| crystal | symmetry | case | measured | functional | remark | result |
|---|---|---|---|---|---|---|
| Ti4GaSn | P-6m2, hexagonal | - | - | hybrid DFT (HSE06) | - | lowest zone-center optical phonon frequency (negative if imaginary) 102.2 cm⁻¹ |
| Si2CN4 | Aea2, orthorhombic | +1.2% strain applied along the [100] axis | - | optB88-vdW | - | theoretical direct band gap 4.537 eV |
| GaAl2BN4 | I-4, tetragonal | -2% isotropic strain within the (001) plane | - | DD-RSH-CAM | - | theoretical band gap 5.15 eV |
| Ti2NbSe6 | R-3 | - | - | rVV10 | - | elastic stiffness constant C33 49.36 GPa; elastic stiffness constant C44 13.96 GPa; maximum zone-centre vibrational frequency of the computational cell 286.6 cm⁻¹; isotropic Poisson ratio (VRH) 0.242 |
| Cs2SrZnI2Br4 | I4/mmm, tetragonal | - | - | vdW-DF-cx | - | heat of formation -2.03 eV atom⁻¹ |
| SrCaMgP2 | Cmc21, orthorhombic | - | - | DFT (PBEsol) | - | B0 48 GPa |
| ZnIn3BiTe4 | P1, triclinic | - | - | DFT-LDA | - | heat of formation -0.26 eV atom⁻¹ |
| Mg4Bi2AsPO12 | Amm2, orthorhombic | at a pressure of 6 GPa | - | DFT (PBEsol) | - | average volume per atom 12.0 Å³/atom |
| Hg2Be4S3Se3 | P3m1, trigonal | - | - | DFT (PBEsol) | without LO-TO splitting | top zone-centre optical mode 637 cm⁻¹ |
| B1 CdS | - | -1% strain applied along the [111] axis | unstrained CdS (F-43m): volume = 24.81 Å³/atom (diffraction) | MS-B86bl | - | average volume per atom 20.6 Å³/atom |
| SrNi2Si | Pmmn, orthorhombic | - | - | DFT (PBEsol) | - | lowest zone-center optical phonon frequency (negative if imaginary) 71.47 cm⁻¹ |
| Fe4Si3Ge | Im-3m, cubic | - | - | DFT (PBEsol) | - | heat of formation -0.47 eV atom⁻¹ |
| GaP | P42/mnm, tetragonal | - | GaP (F-43m): smallest direct gap = 2.78 eV (298 K, at zone centre) | revTPSS | - | theoretical direct band gap 1.398 eV |
| Bi3SbP4S4 | P1 | - | - | r2SCAN+D3(BJ) | - | heat of formation -0.12 eV atom⁻¹ |
| Nb2Os3Sn2 | R3m, rhombohedral | - | - | MACE-MPA-0 (machine-learned potential) | - | lowest zone-center optical phonon frequency (negative if imaginary) 81.16 cm⁻¹ |
| W2Nb2Ge3Si5 | P4mm | - | - | hybrid DFT (HSE06) | - | heat of formation -0.30 eV atom⁻¹ |
| TiN | - | +1.2% [001]/[110] shear strain | unstrained TiN (rock-salt (B1), Fm-3m): band gap = 0 eV (a metal, no gap) | AM05 | - | theoretical band gap 0.00 eV |
| NbCoGa2 | P4/mmm | - | - | MACE-MPA-0 (machine-learned potential) | - | average volume per atom 14.2 Å³/atom |
| ZrNbGaC | P63mc | - | - | DFT (r2SCAN) | - | heat of formation -0.76 eV atom⁻¹ |
| RbKCdTe2 | I-4m2, tetragonal | - | - | WC | - | directionally averaged hole effective mass (harmonic mean) 0.460 m0 |
| chalcopyrite AgAlS2 | - | - | volume = 20.80 Å³/atom (diffraction) | N12 | - | average volume per atom 20.6 Å³/atom |
| CoGe2Al6 | P-62m | - | - | hybrid DFT (HSE06) | - | DOS within ~0.2 eV of EF 0.158 states/eV per atom |
| Sc2CaSnO6 | R3, rhombohedral | - | - | DFT (r2SCAN) | - | average volume per atom 12.4 Å³/atom |
| HfZn | P4/mmm, tetragonal | using the TiZn cell parameters | - | DFT (PBEsol) | - | theoretical band gap 0.00 eV |